Simulation summary

[r2SCAN] NaHgBiF6 (P3) (remark: without LO-TO splitting): maximum zone-center phonon frequency (no LO-TO splitting) = 405 cm-1
[PBEsol] Rh2Cu3 (R-3m), (0001) in-plane biaxial strain of +1% (remark: without LO-TO splitting): maximum zone-center phonon frequency (no LO-TO splitting) = 259 cm-1
[PET-OMat-S (machine-learned potential)] ordered PbGe0.25Sn0.75 (P-43m) (remark: without LO-TO splitting): maximum zone-center phonon frequency (no LO-TO splitting) = 157 cm-1
[HSE06] AlSb (F-43m) (remark: without LO-TO splitting): maximum zone-center phonon frequency (no LO-TO splitting) = 320 cm-1; vs observed: highest zone-centre phonon = 319 cm⁻¹ (infrared reststrahlen reflectivity)
[MACE-MPA-0 (machine-learned potential)] Ta2WSiC4 (P3m1) (remark: without LO-TO splitting): maximum zone-center phonon frequency (no LO-TO splitting) = 590 cm-1
[EAM (force field)] MoNi6Al (P4/mmm) (remark: without LO-TO splitting): maximum zone-center phonon frequency (no LO-TO splitting) = 331 cm-1
[LDA] VN2F4 (P-1) (remark: without LO-TO splitting): maximum zone-center phonon frequency (no LO-TO splitting) = 2323 cm-1
[PBEsol] GaAl7N8 (Cmmm), -2% biaxial strain in the (001) plane (remark: without LO-TO splitting): maximum zone-center phonon frequency (no LO-TO splitting) = 806 cm-1
[HSEsol] ordered Mg0.8Hg0.2Se0.4Te0.6 (Imm2) (remark: without LO-TO splitting): maximum zone-center phonon frequency (no LO-TO splitting) = 301 cm-1
[r²SCAN+D3(BJ)-ATM] NiAs-type MgTe (P63/mmc), +3% shear strain between [1-100] and [11-20] (remark: without LO-TO splitting): maximum zone-center phonon frequency (no LO-TO splitting) = 313 cm-1
[HSE06+D3(BJ)] AsFCl2 (Cm), under an applied pressure of 1.5 GPa (remark: without LO-TO splitting): maximum zone-center phonon frequency (no LO-TO splitting) = 585 cm-1
[PBEsol] Ga2AlN2As (Cm) (remark: without LO-TO splitting): maximum zone-center phonon frequency (no LO-TO splitting) = 642 cm-1